{"formula": "FeNaK2Br6", "sg": "No. 225", "xc": "PET-OMat-S (machine-learned potential)", "remark": "not the ground state", "longitudinal speed of sound in a polycrystal [km/s]": 3.038, "transverse speed of sound in a polycrystal [km/s]": 1.508, "elastic Debye temperature [K]": 158.0}
{"formula": "TaMo2Se2Te4", "sg": "No. 156", "xc": "hybrid DFT (HSE06)", "remark": "doubtful: it includes the strain energy of another functional's geometry", "energy of formation [eV/atom]": -0.53}
{"formula": "tungsten(IV) selenide", "sg": "No. 187", "case": "+3% (0001) biaxial strain", "xc": "DFT (LDA)", "volume [Å³/atom]": 21.2, "measured": "unstrained WSe2 (P63/mmc): volume 20.26 Å³/atom (diffraction)"}
{"formula": "MoZnF6", "sg": "No. 148", "xc": "DFT-PBEsol", "net moment [μB/atom]": 0.25}
{"formula": "PdLa2As2", "sg": "No. 194", "case": "under 0.5 GPa", "xc": "DFT-PBEsol", "volume [Å³/atom]": 24.4}
{"formula": "CdCu2SrSb2", "sg": "No. 164", "xc": "r2SCAN+SOC", "density of states within about 0.2 eV of the Fermi level [states/eV per atom]": 0.127}
{"formula": "Al4Cu4NiCo", "sg": "No. 8", "xc": "MS1", "remark": "doubtful: it includes the strain energy of another functional's geometry", "energy of formation [eV/atom]": -0.23}
{"formula": "In2Ti6O", "sg": "No. 225", "xc": "DFT (r2SCAN)", "volume [Å³/atom]": 16.1}
{"formula": "niobium monotelluride", "sg": "No. 194", "xc": "AM05", "volume [Å³/atom]": 23.1}
{"formula": "Cd6S5Te", "sg": "R3", "case": "at 3 GPa", "xc": "PET-MAD-S 1.6+D3(BJ) (machine-learned potential)", "volume [Å³/atom]": 25.1}
{"formula": "CmS2", "sg": "P21/m", "case": "-0.8% uniaxial strain along [001]", "xc": "PBEsol+D4", "volume [Å³/atom]": 18.8}
{"formula": "RhYC", "sg": "No. 131", "xc": "WC", "density of states within about 0.2 eV of the Fermi level [states/eV per atom]": 0.503}